{"compound": "Zr₂SiGe", "space_group": "Pmmm, No. 47", "method": "r²SCAN", "atomic volume [A^3/atom]": 18.9}
{"compound": "CoCu", "space_group": "P6̄m2, No. 187", "method": "PBEsol", "atomic volume [A^3/atom]": 10.9}
{"compound": "L12 FePt₃", "method": "PBEsol", "remark": "not the ground state", "atomic volume [A^3/atom]": 14.3, "measured": "volume 14.42 Å³/atom (diffraction)"}
{"compound": "Co2P", "space_group": "Fm-3m", "method": "PBEsol", "atomic volume [A^3/atom]": 11.0, "measured": "Co2P (Pnma): volume 10.92 Å³/atom (diffraction)"}
{"compound": "tetragonal trizinc diphosphide", "system": "(001) plane strained biaxially by +1.6%", "method": "PET-OMAD-S (machine-learned potential)", "atomic volume [A^3/atom]": 18.2, "measured": "unstrained Zn3P2 (P42/nmc): volume 18.59 Å³/atom (diffraction)"}
{"compound": "NiWO4", "space_group": "P2/c", "system": "spins alternating (001) planes", "method": "r²SCAN", "atomic volume [A^3/atom]": 10.6, "measured": "NiWO4 (P2/c): volume 10.65 Å³/atom (diffraction)"}
{"compound": "SnGeSi2O8", "space_group": "P2/m", "method": "rigid-ion Morse (force field)", "atomic volume [A^3/atom]": 9.5}
{"compound": "Cd₂SnGeAs₄", "space_group": "C2, No. 5", "method": "r²SCAN", "atomic volume [A^3/atom]": 26.8}
{"compound": "ZrO2", "space_group": "P42/nmc", "system": "+3.6% biaxial strain in the (001) plane", "method": "PBE", "atomic volume [A^3/atom]": 12.2, "measured": "unstrained ZrO2 (P42/nmc): volume 11.13 Å³/atom (diffraction)"}
{"compound": "CuInSn₂O₆", "space_group": "Pmm2, No. 25", "method": "MACE-MPA-0 (machine-learned potential)", "atomic volume [A^3/atom]": 14.6}
{"compound": "AlB₃N₄", "space_group": "Imm2, No. 44", "method": "PET-MAD-S 1.6+D3(BJ) (machine-learned potential)", "atomic volume [A^3/atom]": 10.8}
{"compound": "SnGeS₂Te₂", "space_group": "Pm, No. 6", "system": "at p = 1.5 GPa", "method": "r²SCAN+D3(BJ)", "atomic volume [A^3/atom]": 24.7}
{"compound": "Zn₂As₃I", "space_group": "C2/c, No. 15", "system": "under uniaxial strain of +0.75% in the [010] direction", "method": "PET-OMat-S (machine-learned potential)", "atomic volume [A^3/atom]": 24.5}
{"compound": "Ag₂Cu₂Al", "space_group": "I4mm, No. 107", "system": "(001) plane strained biaxially by -0.8%", "method": "SevenNet-0 (machine-learned potential)", "atomic volume [A^3/atom]": 15.0}
{"compound": "Al₂B₂N₃P", "space_group": "Pmm2, No. 25", "method": "rVV10", "atomic volume [A^3/atom]": 13.4}
{"compound": "NbCrPb", "space_group": "P6̄2m, No. 189", "method": "MACE-MPA-0 (machine-learned potential)", "remark": "doubtful: it relaxed to a cell whose proportions differ from the given one's by over 8%", "atomic volume [A^3/atom]": 19.2}